Mn₃FeBeB₃ (manganese iron beryllium boride) (Pm) was studied in r2SCAN meta-GGA, where its largest atomic moment equals 2.36 μB, its magnetisation equals 1.43 T, its size of the spin polarisation at Fermi level equals 28 % and its lead of parallel spins over the best other order equals 107 meV per magnetic atom.
Within r²SCAN+U, Mn2TaO6 (Cmmm) is found to have a largest atomic moment of 3.46 μB, a magnetisation of 0.86 T, a size of the spin polarisation at Fermi level of 100 % and a lead of parallel spins over the best other order of 10 meV per magnetic atom.
Within DFT (PBE), MnIrGa (P3m1) is found to have a largest atomic moment of 3.21 μB, a magnetisation of 0.00 T, a size of the spin polarisation at Fermi level of 0.0 % and a lead of parallel spins over the best other order of -113 meV per magnetic atom.
Within r2SCAN meta-GGA, spinel MnTi₂O₄ is found to have a largest atomic moment of 3.86 μB, a magnetisation of 0.45 T, a size of the spin polarisation at Fermi level of 93 % and a lead of parallel spins over the best other order of 13 meV per magnetic atom.
CoVO₂(OH)₂ (P2₁) was studied in r²SCAN+rVV10, where its largest atomic moment equals 2.54 μB, its magnetisation equals 0.00 T and its lead of parallel spins over the best other order equals -26.1 meV per magnetic atom.
Within r²SCAN+U+rVV10, HgV₂I₄ (mercury vanadium iodide) (Fd-3m) is found to have a largest atomic moment of 2.79 μB, a magnetisation of 0.27 T and a lead of parallel spins over the best other order of 12.5 meV per magnetic atom.
Within r²SCAN+U, MnAuF₅ (manganese gold fluoride) (P4/mmm) is found to have a largest atomic moment of 3.77 μB, a magnetisation of 0.00 T, a size of the spin polarisation at Fermi level of 0.0 % and a lead of parallel spins over the best other order of -81 meV per magnetic atom.
Within r2SCAN meta-GGA, the Ca-Ce-Ga compound CaCeGa₄ (P6/mmm) (remark: the magnetic order is undecided) is found to have a largest atomic moment of 0.95 μB, a magnetisation of 0.00 T, a size of the spin polarisation at Fermi level of 0.0 % and a lead of parallel spins over the best other order of -3 meV per magnetic atom.
Fe3Si (Fm-3m) was studied in r2SCAN meta-GGA, where its largest atomic moment equals 2.65 μB, its magnetisation equals 1.72 T, its size of the spin polarisation at Fermi level equals 40 % and its lead of parallel spins over the best other order equals 80 meV per magnetic atom. In experiments on Fe3Si (Fm-3m), the ordered moment is 1.2 μB (for Fe) and the saturation magnetisation is 1.24 T.
CsVO2 (I-42d) was studied in r²SCAN+rVV10, where its largest atomic moment equals 1.44 μB, its magnetisation equals 0.32 T, its size of the spin polarisation at Fermi level equals 100 % and its lead of parallel spins over the best other order equals 10 meV per magnetic atom.
Within r2SCAN meta-GGA, W₂Mn₃B₅ (tungsten manganese boride) (Amm2) is found to have a largest atomic moment of 2.58 μB, a magnetisation of 0.28 T, a size of the spin polarisation at Fermi level of 17 % and a lead of parallel spins over the best other order of -28 meV per magnetic atom.
CaFeOSe (Cmc2₁) was studied in r2SCAN meta-GGA, where its largest atomic moment equals 3.03 μB, its magnetisation equals 0.00 T and its lead of parallel spins over the best other order equals -122 meV per magnetic atom. When CaFeOSe (Cmc21) is measured, the ordered moment is 3.52 μB (for Fe, 5 K, powder neutron diffraction).
Within r2SCAN meta-GGA, CrWCl₆ (chromium tungsten chloride) (Cm) is found to have a largest atomic moment of 2.66 μB, a magnetisation of 0.00 T and a lead of parallel spins over the best other order of -152 meV per magnetic atom.
the Co-Ni compound CoNi₅ (P-62m) was studied in r2SCAN meta-GGA, where its largest atomic moment equals 2.09 μB, its magnetisation equals 1.02 T, its size of the spin polarisation at Fermi level equals 77 % and its lead of parallel spins over the best other order equals 65 meV per magnetic atom.
GdPt2 (Fd-3m) was studied in DFT (PBE), where its largest atomic moment equals 6.95 μB, its magnetisation equals 0.00 T, its size of the spin polarisation at Fermi level equals 0.0 % and its lead of parallel spins over the best other order equals -2 meV per magnetic atom. Experiment gives it a saturation moment per atom of 2.26 μB.
Within r2SCAN meta-GGA, K₂Ni₂O₃ (potassium nickel oxide) (I4/mmm) is found to have a largest atomic moment of 1.24 μB, a magnetisation of 0.00 T and a lead of parallel spins over the best other order of -187 meV per magnetic atom.